First-principles data

Calculations on Zn4Se3S in P-43m with DFT (r2SCAN) yield a pressure coefficient of the highest-frequency mode of 7.3 cm-1/GPa, a −∂ln ν/∂ln V for the topmost phonon mode of 1.74, a minimum mode Grüneisen parameter for frequencies at or above 50 cm-1 of -1.2 and a volumetric elastic modulus of 68 GPa.

When NbO2 (I41/a) is measured, the bulk modulus is 234.19 GPa (tetragonal, 296 K, isothermal, Hill average from single-crystal constants, ultrasonic pulse). Calculations on α-niobium dioxide with DFT (r2SCAN) yield a pressure coefficient of the highest-frequency mode of 4.2 cm-1/GPa, a −∂ln ν/∂ln V for the topmost phonon mode of 1.28, a minimum mode Grüneisen parameter for frequencies at or above 50 cm-1 of -7.3 and a volumetric elastic modulus of 237 GPa.

With DFT (r2SCAN), we obtain for primitive tetragonal DyRh4B4 a pressure coefficient of the highest-frequency mode of 6.1 cm-1/GPa, a −∂ln ν/∂ln V for the topmost phonon mode of 1.97, a minimum mode Grüneisen parameter for frequencies at or above 50 cm-1 of -0.1 and a volumetric elastic modulus of 245 GPa.

With DFT (r2SCAN), we obtain for Ca6SnO8 in Fm-3m a pressure coefficient of the highest-frequency mode of 2.7 cm-1/GPa, a −∂ln ν/∂ln V for the topmost phonon mode of 0.54, a minimum mode Grüneisen parameter for frequencies at or above 50 cm-1 of 0.3 and a volumetric elastic modulus of 108 GPa.

Calculations on HgCd4S5 in R3m with r²SCAN+rVV10 yield a pressure coefficient of the highest-frequency mode of 6.4 cm-1/GPa, a −∂ln ν/∂ln V for the topmost phonon mode of 1.35, a minimum mode Grüneisen parameter for frequencies at or above 50 cm-1 of 0.8 and a volumetric elastic modulus of 63 GPa.

With DFT (r2SCAN), we obtain for ScAu4 in I4/m a pressure coefficient of the highest-frequency mode of 3.4 cm-1/GPa, a −∂ln ν/∂ln V for the topmost phonon mode of 2.30, a minimum mode Grüneisen parameter for frequencies at or above 50 cm-1 of 2.07 and a volumetric elastic modulus of 143 GPa.

With DFT (r2SCAN), we obtain for ScP3O9 in Cc a pressure coefficient of the highest-frequency mode of 3.8 cm-1/GPa, a −∂ln ν/∂ln V for the topmost phonon mode of 0.13 and a volumetric elastic modulus of 46 GPa.

With DFT (r2SCAN), we obtain for TiCu2 in Cmcm a pressure coefficient of the highest-frequency mode of 3.3 cm-1/GPa, a −∂ln ν/∂ln V for the topmost phonon mode of 1.82, a minimum mode Grüneisen parameter for frequencies at or above 50 cm-1 of 1.1 and a volumetric elastic modulus of 149 GPa.

When CaCr2O4 (Pnma) is measured, the bulk modulus is 183 GPa (295 K, synchrotron X-ray diffraction to 16.2 GPa). With r²SCAN+U, we obtain for α-calcium chromite a pressure coefficient of the highest-frequency mode of 4.9 cm-1/GPa, a −∂ln ν/∂ln V for the topmost phonon mode of 1.02, a minimum mode Grüneisen parameter for frequencies at or above 50 cm-1 of -0.02 and a volumetric elastic modulus of 142 GPa.